Calculated properties

| compound | symmetry | system | method | remark | result | experiment |
|---|---|---|---|---|---|---|
| Sr4Cd3Si5 | P63/mmc | - | DFT-r2SCAN | - | shear modulus G 34 GPa; elastic modulus 84 GPa | - |
| YHS | No. 187 | temperature: 300 | DFT-HSE06 | - | lattice thermal conductivity (LTC) along the highest-LTC direction, HSE06-BTE, 300 K 31.20 W/mK; directionally averaged lattice thermal conductivity κ_L of the isotopically pure crystal at 300 K from the HSE06 phonon BTE 29.03 W/mK; 4ph share of the total scattering rate of heat-carrying phonons at 300 K (HSE06 phonon BTE) 7.0 %; phonon MFP at 50% of cumulative κ_L at 300 K from the HSE06 Boltzmann transport equation 62.3 nm; BTE-calculated a-axis lattice thermal conductivity κ_L at T = 300 K at the HSE06 level 31.20 W/mK; κ_ph,b (300 K, HSE06 BTE) 31.20 W/mK | - |
| Al2Mg2Se5 | No. 164 | - | Boltzmann equation in r2SCAN+rVV10 | - | ratio of coherence conductivity κ_c to total lattice thermal conductivity κ_L at 300 K (BTE with the r2SCAN functional) 1.97 %; lattice thermal conductivity anisotropy ratio κ_max/κ_min at 300 K (BTE, r2SCAN) 7.83; lowest principal lattice thermal conductivity at 300 K from the phonon Boltzmann equation with r2SCAN force constants 1.07 W/mK; average phonon linewidth-to-frequency ratio at 300 K from the Boltzmann transport equation with r2SCAN 1.92 %; average lattice thermal conductivity at 300 K (r2SCAN, dispersion-corrected for layered and chain structures) 5.94 W/mK | - |
| YCrO3 | Pnma | temperature: 300, grain: 20, mass of: Y, mass: 20.0 | Boltzmann equation in r2SCAN, with Y's mass set to 20 | without scattering by spins | r2SCAN Boltzmann-transport lattice thermal conductivity κ_lat at 300 K, averaged over x, y and z, with the mass of one element artificially changed 13.84 W/mK; maximum directional κ_L at 300 K from the r2SCAN phonon Boltzmann transport equation with one element's mass modified 14.34 W/mK; lattice thermal conductivity along the least conductive direction at 300 K (BTE, r2SCAN, one element's atomic mass modified) 13.36 W/mK; κ_L,max/κ_L,min at 300 K (r²SCAN, BTE, mass of one element modified) 1.07; κ_lat (avg., isotopically pure, 300 K, r2SCAN-BTE, mass of one element modified) 13.92 W/mK; κ_ph,a (300 K, r2SCAN BTE, modified mass for one atomic species) 14.34 W/mK | - |
| Tl4SrLi | No. 63 | (150) surface plane | DFT-r2SCAN | - | E_surf 0.49 J/m² | - |
| Cd2MgSe3 | No. 44 | - | DFT-r2SCAN | without LO-TO splitting | highest optical phonon frequency at Γ 281 cm-1 | - |
| CaGeN | No. 129 | - | DFT-r2SCAN | - | Λ_50 at 300 K (phonon BTE, r2SCAN) 12.2 nm; Γ_4ph/Γ_total of heat-carrying phonons at 300 K (r2SCAN, BTE) 13.4 % | - |
| Co4YCa | No. 216 | - | r2SCAN+DMFT at 600 K with a fixed double counting, paramagnetic, with an assumed rate for phonons | with mostly assumed scattering | ρ(T = 600 K) calculated within DMFT 91 μΩ-cm | - |
| HoCsTe2 | No. 166 | temperature: 300 | Boltzmann equation in r2SCAN+rVV10 | - | Tr(κ_L)/3 at 300 K from DFT (r2SCAN) and the Boltzmann transport equation 2.17 W/mK; vdW-corrected r2SCAN phonon thermal conductivity κ_ph in the direction of poorest heat conduction at 300 K 1.93 W/mK; κ_lat anisotropy (most conductive over least conductive direction) at T = 300 K in r2SCAN with a dispersion correction 1.19; mean relative phonon linewidth at 300 K (dispersion-corrected r2SCAN) 1.5 %; ratio of coherence conductivity κ_c to total lattice thermal conductivity κ_L at 300 K (BTE with the r2SCAN functional) 3.00 % | - |
| TaY6O12 | No. 148 | - | r2SCAN+rVV10 | - | formation energy -3.71 eV atom⁻¹ | - |
| AgZr2 | No. 139 | - | DFT-r2SCAN | - | mean atomic volume 21.3 Å3/atom | volume 21.08 Å³/atom (diffraction) |
| SrSeO4 | No. 60 | - | DFT-r2SCAN | - | net magnetic moment μ 0.00 Bohr magnetons per atom | - |